Simulation summary

HSE06 run on Zr2GeN (P6_3/mmc) finished: heat of formation = -1.26 eV/atom
r2SCAN run on Rb4BeAs2 (R-3m), using the Cs4BeAs2 cell parameters finished: wavenumber of the lowest-lying optical phonon at the Brillouin zone centre (negative if imaginary) = 31.40 cm-1
PET-OMat-S (machine-learned potential) run on D03 Fe3Ga (remark: without LO-TO splitting) finished: maximum zone-center phonon frequency (no LO-TO splitting) = 267 cm-1
HSE06 run on Nb3Se2 (R-3m) finished: wavenumber of the lowest-lying optical phonon at the Brillouin zone centre (negative if imaginary) = -101.1 cm-1
PET-OMat-S (machine-learned potential) run on AgSiAs (R3m) finished: shear modulus (VRH average) = 31.13 GPa, E_Hill = 78.70 GPa, elastic modulus C11 = 94.35 GPa, elastic modulus C12 = 19.47 GPa, elastic modulus C13 = 23.62 GPa, elastic modulus C33 = 211.5 GPa
DSH run on AlN (F-43m) finished: theoretical minimum direct band gap = 6.232 eV [experiment: AlN (F-43m): smallest direct gap 5.93 eV (film, spectroscopic ellipsometry)]
PET-OMAD-S (machine-learned potential) run on TiNbVW (F-43m) finished: volume per atom = 15.5 A^3/atom
r2SCAN run on CdPtSn2O6 (Cmmm) finished: electronic density of states near the Fermi level (within about 0.2 eV) = 0.061 states/eV per atom
r2SCAN run on ScCdInO4 (R3m) finished: volume per atom = 13.9 A^3/atom
r2SCAN+rVV10 run on MgPSe3 (R-3) finished: heat of formation = -0.73 eV/atom
r2SCAN run on Ba2SH2 (P-3m1), at 4.5 GPa finished: relative change in volume ΔV/V_0 = -9.843 %
PBEsol run on NaTlTe2 (P-6m2) finished: electronic density of states near the Fermi level (within about 0.2 eV) = 0.194 states/eV per atom, mean Fermi velocity ⟨v_F⟩ = 3.905 10⁵ m/s